compound & symmetry & system & experiment & functional & remark & result \\
\hline
orthorhombic tridymite (silica) & C222$_1$ & +2% equibiaxial strain in (001) & - & DFT (PBEsol) & doubtful & hole eff. mass (directional harmonic avg.) 2.671 mₑ \\
wurtzite magnesium oxide & - & at 4.5 gigapascals & - & PBEsol+D3 & - & hole eff. mass (directional harmonic avg.) 0.848 mₑ \\
Cd1 Cl4 Mn1 & - & two-dimensional structure, uniaxially strained in-plane by +2%, normal to a shortest lattice vector, remaining dimensions unchanged & - & DFT (PBE) & doubtful & hole eff. mass (directional harmonic avg.) 1.442 mₑ \\
Ge2SeTe & Pmn21 & - & - & DFT-LDA & - & hole eff. mass (directional harmonic avg.) 0.241 mₑ \\
Mo1 O9 W2 & Cmmm & ε_[001] = +1.6%, uniaxial & - & DFT (PBE) & doubtful: the gap is so narrow that the bands may be inverted & hole eff. mass (directional harmonic avg.) 1.961 mₑ \\
Al3 As1 P2 & Pmm2 & +2.4% [001]/[100] shear strain & - & DFT (PBE) & - & hole eff. mass (directional harmonic avg.) 0.322 mₑ; energy relative to the unstrained structure 2.239 meV atom⁻¹; shearing stress (τ) 1.377 GPa \\
MgSn3Cd2O6 & P4mm & at 4.5 GPa & - & r2SCAN meta-GGA & doubtful: the gap is so narrow that the bands may be inverted & hole eff. mass (directional harmonic avg.) 0.648 mₑ \\
Tl2TeCl6 & Fm-3m & +1% uniaxial strain along [001] & - & GLLB-SC & - & hole eff. mass (directional harmonic avg.) 2.886 mₑ \\
Ga1 In1 O3 & P6$_3$/mmc & cell parameters taken from ScInO$_3$ & - & DFT (PBE) & - & hole eff. mass (directional harmonic avg.) 1.646 mₑ \\
Pb2ZrTiO6 & P4/mmm & at 9 GPa & - & mBJ & - & hole eff. mass (directional harmonic avg.) 0.531 mₑ \\
In1 O7 Sc1 Si2 & C2 & +1% equibiaxial strain in (010) & - & DFT (PBE) & - & hole eff. mass (directional harmonic avg.) 2.373 mₑ \\
Hf1 S3 Se1 Sn1 & P3m1 & ε_[1-100] = +1.2%, uniaxial & - & DFT (PBE) & - & hole eff. mass (directional harmonic avg.) 0.331 mₑ \\
Al1 Ga5 N6 & R3 & ε_[0001] = +0.8%, uniaxial & - & DFT (PBE) & - & hole eff. mass (directional harmonic avg.) 0.483 mₑ; energy relative to the unstrained structure 0.732 meV atom⁻¹; axial stress under uniaxial loading (tensile positive) 2.646 GPa \\
rhombohedral perovskite BiAlO$_3$ & - & - & - & r2SCAN meta-GGA & doubtful & hole eff. mass (directional harmonic avg.) 1.956 mₑ \\
Tl2MgZnH6 & Fm-3m & +2.4% biaxial strain in the (110) plane & - & DFT-LDA & doubtful & hole eff. mass (directional harmonic avg.) 0.666 mₑ \\
CdMgSn2O6 & R3 & +1.2% biaxial strain in the (11-20) plane & - & DFT (PBE) & - & hole eff. mass (directional harmonic avg.) 2.378 mₑ; energy relative to the unstrained structure 2.379 meV atom⁻¹; half-trace of the in-plane stress tensor (compression negative) 2.480 GPa \\
h-BN & P63/mmc & -3% uniaxial strain along [11-20] & - & DFT-LDA & - & hole eff. mass (directional harmonic avg.) 0.926 mₑ \\
half-Heusler titanium cobalt antimonide & F-43m & - & hole mass = 1.9 m_e (half-Heusler C1b, single crystal, heavy holes, ARPES) & rev-vdW-DF2 & doubtful & hole eff. mass (directional harmonic avg.) 0.774 mₑ \\
thallium indium disulfide & R-3m & - & - & DFT (PBE) & - & hole eff. mass (directional harmonic avg.) 0.266 mₑ \\
Hf1 O8 Si1 Zn4 & I-4 & - & - & DFT (PBEsol) & doubtful & hole eff. mass (directional harmonic avg.) 3.537 mₑ \\
Ba1 Hf1 O6 Sc2 & P4/mmm & - & - & DFT (PBEsol) & doubtful & hole eff. mass (directional harmonic avg.) 0.984 mₑ \\
ScCu3Se3 & R-3 & at 5 GPa & - & r2SCAN meta-GGA & - & hole eff. mass (directional harmonic avg.) 0.326 mₑ \\
ZnSiO3 & R32 & -2% uniaxial strain along [0001] & - & DFT (PBEsol) & doubtful & hole eff. mass (directional harmonic avg.) 1.287 mₑ \\
tin monoxide & Cmc2$_1$ & at 1 gigapascals & - & DFT-LDA & - & hole eff. mass (directional harmonic avg.) 0.908 mₑ \\
Al1 As3 Ga2 & Imm2 & +4.5% equibiaxial strain in (001) & - & GLLB-SC & - & hole eff. mass (directional harmonic avg.) 0.115 mₑ \\
Bi1 Cl6 Li1 Rb2 & P4/mmm & - & - & revPBE & - & hole eff. mass (directional harmonic avg.) 0.240 mₑ \\
Hf1 O5 W1 & Pmn2$_1$ & +2% equibiaxial strain in (010) & - & RPBE & - & hole eff. mass (directional harmonic avg.) 3.143 mₑ \\
Ge1 Mg2 O6 Ti1 & R3 & ε_[0001] = +1.6%, uniaxial & - & SCAN & - & hole eff. mass (directional harmonic avg.) 1.475 mₑ \\
ordered Hf$_{0.25}$Zr$_{0.5}$Ti$_{0.25}$O$_2$ & C222 & +2% equibiaxial strain in (001) & - & r2SCAN meta-GGA & doubtful & hole eff. mass (directional harmonic avg.) 3.457 mₑ \\
Ga1 In2 N4 Y1 & Pm & uniaxially strained by +2% along [001], zero transverse strain & - & r2SCAN meta-GGA & doubtful & hole eff. mass (directional harmonic avg.) 0.396 mₑ \\
ordered SnZr$_{0.5}$Ti$_{0.5}$O$_3$ & Pmm2 & - & - & DFT-LDA & doubtful & hole eff. mass (directional harmonic avg.) 0.531 mₑ \\
KLiTaNbO6 & R3 & - & - & DFT-LDA & doubtful & hole eff. mass (directional harmonic avg.) 1.875 mₑ \\